Relaxed structures from a DFT study of cubic ZnS (F-43m) with Cl on 1.56% of the S sites (4.0×10²⁰ cm⁻³); periodic array of neutral dopants, at the undoped r2SCAN lattice

They can include metastable forms, forms that only their symmetry keeps from distorting, and reference structures, such as a clean host or a free molecule. Many lattices were held, and may come from another functional.

A doped cell (1 Cl, 63 S and 64 Zn atoms), relaxed in r2SCAN on the undoped crystal's lattice:
128
Lattice="0 10.7802 10.7802 10.7802 0 10.7802 10.7802 10.7802 0" pbc="T T T"
Zn 2.698 2.695 0.003
Zn 5.387 5.393 0.007
Zn 8.086 8.082 0.003
S 1.348 1.346 1.346
S 4.043 4.042 1.348
S 6.739 6.737 1.348
S 9.434 9.432 1.346
Zn 2.698 0.003 2.695
Zn 0.025 2.697 2.697
Zn 5.392 2.697 2.697
Zn 2.703 5.393 2.692
Zn 8.083 5.388 2.697
Zn 5.387 8.078 2.692
Zn 10.777 8.082 2.695
Zn 8.083 10.756 2.697
S 4.043 1.348 4.042
S 1.357 4.043 4.043
S 6.738 4.043 4.043
S 4.043 6.737 4.044
S 9.432 6.737 4.042
S 6.738 9.423 4.043
S 12.128 9.433 4.035
S 9.441 12.12 4.027
Zn 5.387 0.007 5.393
Zn 2.703 2.692 5.393
Zn 8.083 2.697 5.388
Zn 0.025 5.388 5.388
Zn 5.392 5.388 5.388
Zn 10.773 5.393 5.393
Zn 2.698 8.082 5.391
Zn 8.088 8.078 5.393
Zn 13.462 8.098 5.395
Zn 5.392 10.756 5.388
Zn 10.793 10.767 5.395
Zn 8.212 13.349 5.517
S 6.739 1.348 6.737
S 4.043 4.044 6.737
S 9.432 4.042 6.737
S 1.348 6.739 6.739
S 6.737 6.737 6.737
S 12.128 6.737 6.737
S 4.041 9.432 6.739
S 9.432 9.433 6.737
S 14.824 9.432 6.737
S 6.722 12.12 6.746
S 12.127 12.128 6.737
S 9.441 14.839 6.746
Zn 8.086 0.003 8.082
Zn 5.387 2.692 8.078
Zn 10.777 2.695 8.082
Zn 2.698 5.391 8.082
Zn 8.088 5.393 8.078
Zn 13.462 5.395 8.098
Zn 0.001 8.086 8.086
Zn 5.39 8.082 8.082
Zn 10.781 8.086 8.086
Zn 16.166 8.098 8.098
Zn 2.694 10.779 8.086
Zn 8.09 10.767 8.098
Zn 13.474 10.779 8.086
Zn 5.392 13.477 8.11
Zn 10.793 13.471 8.098
Zn 8.083 16.168 8.11
S 9.434 1.346 9.432
S 6.738 4.043 9.423
S 12.128 4.035 9.433
S 4.041 6.739 9.432
S 9.432 6.737 9.433
S 14.824 6.737 9.432
S 1.348 9.433 9.433
S 6.73 9.433 9.433
S 12.128 9.433 9.433
S 17.526 9.433 9.433
S 4.041 12.126 9.434
S 9.432 12.128 9.432
S 14.824 12.128 9.433
S 6.738 14.823 9.442
S 12.128 14.831 9.433
S 9.434 17.519 9.434
Zn 8.083 2.697 10.756
Zn 5.392 5.388 10.756
Zn 10.793 5.395 10.767
Zn 2.694 8.086 10.779
Zn 8.09 8.098 10.767
Zn 13.474 8.086 10.779
Zn 0.001 10.779 10.779
Zn 5.39 10.784 10.784
Zn 10.781 10.779 10.779
Zn 16.166 10.767 10.767
Zn 8.088 13.472 10.788
Zn 13.462 13.471 10.767
Zn 10.777 16.171 10.784
S 9.441 4.027 12.12
S 6.722 6.746 12.12
S 12.127 6.737 12.128
S 4.041 9.434 12.126
S 9.432 9.432 12.128
S 14.824 9.433 12.128
S 6.737 12.129 12.129
S 12.128 12.128 12.128
S 17.534 12.12 12.12
S 9.432 14.824 12.129
S 14.815 14.839 12.12
S 12.127 17.519 12.126
Zn 8.212 5.517 13.349
Zn 16.044 13.349 13.349
Zn 5.392 8.11 13.477
Zn 10.793 8.098 13.471
Zn 8.088 10.788 13.472
Zn 13.462 10.767 13.471
Zn 10.773 13.472 13.472
Zn 13.451 16.168 13.477
S 9.441 6.746 14.839
S 6.738 9.442 14.823
S 12.128 9.433 14.831
S 9.432 12.129 14.824
S 14.815 12.12 14.839
S 12.119 14.823 14.823
Cl 17.518 14.823 14.823
S 14.815 17.526 14.807
Zn 8.083 8.11 16.168
Zn 10.777 10.784 16.171
Zn 13.451 13.477 16.168
Zn 16.044 16.297 16.297
S 9.434 9.434 17.519
S 12.127 12.126 17.519
S 14.815 14.807 17.526
S 17.534 17.526 17.526
